DFT results

- LuBiO3 [R-3], at 8 GPa: DFT-PBEsol calculated band-gap energy 2.37 eV
- Sr4SnTe5 [No. 139], +1.5% uniaxial strain along [001]: GW (G0W0@PBE) calculated band-gap energy 1.21 eV
- Pd3Se2 [No. 155], at 5 GPa: PBEsol+SOC calculated band-gap energy 0.00 eV
- TiGeO4 [No. 65], on the lattice of HfGeO4: DD-PBE0 calculated band-gap energy 2.31 eV
- K3RbBeAs2 [No. 160]: DFT-PBEsol calculated band-gap energy 0.89 eV
- AgInGa4Te4Se4 [No. 111]: GW (G0W0@r2SCAN) calculated band-gap energy 1.44 eV
- MgZnGeSe4 [No. 82]: evGW0@PBEsol calculated band-gap energy 2.71 eV
- In3Ga4SbAs6 [No. 8]: hybrid DFT (HSE06) calculated band-gap energy 0.33 eV
- ScTaC2 [R3m]: DFT (r2SCAN) (remark: doubtful: the gap is so narrow that the bands may be crossed or inverted) calculated band-gap energy 0.14 eV
- LiGaTe2 [I4/mcm]: hybrid DFT (HSE06) calculated band-gap energy 0.63 eV [expt.: LiGaTe2 (I-42d): band gap 2.41 eV]
- FrIn2Cl3 [No. 139]: hybrid DFT (HSE06) calculated band-gap energy 3.16 eV
- Pt [I4/mmm]: AM05 calculated band-gap energy 0.00 eV [expt.: Pt (Fm-3m): band gap 0 eV (a metal, no gap)]